Calculated properties

Compound	Symmetry	Functional	Calculated band gap [eV]	lab value
YNbO₄	F4̄3m, cubic	HSE06 hybrid DFT	6.1	YNbO4 (C2/c): band gap = 4.4 eV (transmittance)